Computed values

crystal  space group  theory  result  lab value
Cs2SrAs2O7  C2/c  r2SCAN  number of electrons in occupied 2p states per O atom 5.1; centroid of the occupied O 2p PDOS (E_VBM = 0) -1.60 eV  -
InAt  Cmcm  HSE06  theoretical direct band gap 1.09 eV; theoretical SOC-corrected band gap 0.67 eV; theoretical smallest direct gap including spin–orbit coupling (SOC) 0.68 eV  -
NbV6Mo  Amm2  r2SCAN  formation enthalpy 0.0 eV atom⁻¹  -
BrCl2KMn  P4/mmm, no. 123  r²SCAN+U+rVV10  Bader volume averaged over K sites 23.3 Å³; Bader volume averaged over Mn sites 11.2 Å³; Bader volume averaged over Br sites 36.6 Å³; Bader volume averaged over Cl sites 31.2 Å³  -
KNaPdF6  P312  r²SCAN shifted to the HSE06 gap  real part of the refractive index at 589 nm with the electric field perpendicular to c 1.55; n (E ∥ c, λ = 589 nm) 1.53  -
AuC2Cr4Ga  P-6m2, no. 187  r2SCAN  number of electrons in occupied 3d states per Cr atom 5.0; DOS-weighted average of E − E_F over occupied Cr 3d states -2.46 eV; number of electrons in occupied 5d states per Au atom 9.6; DOS-weighted average of E − E_F over occupied Au 5d states -4.58 eV; number of electrons in occupied 4s states per Ga atom 1.2; DOS-weighted average of E − E_F over occupied Ga 4s states -6.37 eV  -
FePt4Zn3  Pmma  r2SCAN  iron 3d density of states at the Fermi energy per eV per iron atom 0.69; platinum 5d density of states at the Fermi energy per eV per platinum atom 0.22; zinc 3d density of states at the Fermi energy per eV per zinc atom 0.008  -
CoIrSnTi  F-43m, no. 216  r2SCAN  B_0 195 GPa  -
Ag2GaGeSr  Imm2, no. 44  r2SCAN  plasma frequency ω_p 4.67 eV; rms electron group velocity at E_F 6.98 ×10⁵ m/s; ρ_0λ product 17.8 ×10⁻¹⁶ Ω m²; minimum plasma energy ħω_p 3.94 eV; max. plasma freq. 5.43 eV; figure of merit ρλ along the optimal transport axis 15.4 ×10⁻¹⁶ Ω m²  -
Li5Nb6O18  P1, no. 1  r2SCAN  electron effective mass m_e* at 4° from a 17 mₑ; electron effective mass in a direction tilted 16 degrees from the c axis 34 mₑ  -
ErRu2P2  I4/mmm  r2SCAN  mean atoms-in-molecules (AIM) charge on Er 1.69 e; mean atoms-in-molecules (AIM) charge on Ru -0.34 e; mean atoms-in-molecules (AIM) charge on P -0.51 e  -
Pd3Sr2Zn5  Ibam, no. 72  r2SCAN  shortest Pd–Zn distance 2.53 Å; shortest Sr–Zn distance 3.32 Å  -
Br6HfKNa  P-31c, no. 163  r²SCAN+rVV10  in-plane (ab) electron effective mass 6.2 mₑ; electron effective mass along c 14 mₑ  -
CrV2W  Fm-3m, no. 225  r2SCAN  DOS at the Fermi level (SOC included) 0.72 per eV per atom; cohesive energy including spin-orbit coupling 5.06 eV atom⁻¹  -
Cu2SbSe3  C2/m  r²SCAN+rVV10  CIE 1976 lightness 67; CIELAB a* (+ red, − green) -1; color parameter b* -3; CIE 1976 a,b chroma 3  -
AgGeLaSr  F-43m, no. 216  r2SCAN  N(E_F) 0.18 per eV per atom  -
AgPdSnSe4  Imma  HSE06  theoretical SOC-corrected band gap 0.00 eV  -
Sm4MgRh  F-43m  r2SCAN  B_0 52 GPa  -
MgSiSr  Pnma, no. 62  r2SCAN  shear modulus 35.8 GPa; Young's modulus of elasticity 85.2 GPa; Poisson's coefficient ν 0.19; density ρ 3.05 g/cm^3; bulk modulus of elasticity 44.5 GPa; universal anisotropy index A^U 0.70  -
AgZn  Cm, no. 8  r2SCAN  reflectance at a wavelength of 450 nm 69 %; reflectance at a wavelength of 550 nm 71 %; reflectance at a wavelength of 633 nm 74 %; reflectance at a wavelength of 650 nm 76 %  -
AlGaMn2Rh2Ti2  P-4m2, no. 115  r2SCAN  number of electrons in occupied 3d states per Ti atom 2.9; centroid of the occupied Ti 3d PDOS (E_VBM = 0) -2.25 eV; number of electrons in occupied 3d states per Mn atom 5.6; centroid of the occupied Mn 3d PDOS (E_VBM = 0) -2.98 eV; number of electrons in occupied 4d states per Rh atom 8.3; centroid of the occupied Rh 4d PDOS (E_VBM = 0) -3.30 eV  -
Fe2Se  Cmcm, no. 63  r²SCAN+rVV10  formation enthalpy -0.1 eV atom⁻¹  -
CdTe  I4/m  r²SCAN+rVV10  V/N 41 Å^3/atom  CdTe (F-43m): volume = 34.01 Å³/atom (diffraction)
MgNi9V2  P4/mmm, no. 123  r2SCAN  CIE 1976 lightness 87; CIELAB a* (+ red, − green) -1; color parameter b* 1; CIE 1976 a,b chroma 1  -
SrRh2Ga2B  P4/mmm  r2SCAN  formation enthalpy -0.6 eV atom⁻¹  -
Cu2MnPd8  C2/m, no. 12  r2SCAN  elastic tensor component C46 3.5 GPa  -
NpSn2Te6Tl3  C2/m, no. 12  r²SCAN+rVV10  Bader volume averaged over Tl sites 31.8 Å³; Bader volume averaged over Np sites 22.7 Å³; Bader volume averaged over Sn sites 24.7 Å³; Bader volume averaged over Te sites 40.2 Å³  -
CrF4Sn  C2/c, no. 15  r²SCAN+U  electron band mass 0.89 mₑ  -
ErWO4Br  P-1  r2SCAN  electron band mass 1.70 mₑ  -
Cl12ReTe2  P-1, no. 2  r²SCAN+rVV10  formation enthalpy -0.8 eV atom⁻¹  -
Sr(N3)2  Fddd  r²SCAN shifted to the HSE06 gap  absorption threshold for vertical transitions at α = 1 μm⁻¹ 5.34 eV; theoretical offset of the absorption onset above the band gap 0.38 eV; absorption threshold for vertical transitions at α = 10 μm⁻¹ 5.52 eV; optical absorption coefficient for vertical transitions at a wavelength of 589 nm 0.00 per μm; photovoltaic efficiency limit of a 0.5 μm film from direct optical transitions 0.0 %  -
Ni4Cu2Si7  C2/m  r2SCAN  number of electrons in occupied 3d states per Ni atom 8.9; DOS-weighted average of E − E_F over occupied Ni 3d states -3.40 eV; number of electrons in occupied 3d states per Cu atom 9.7; DOS-weighted average of E − E_F over occupied Cu 3d states -3.38 eV; number of electrons in occupied 3p states per Si atom 2.9; DOS-weighted average of E − E_F over occupied Si 3p states -4.67 eV  -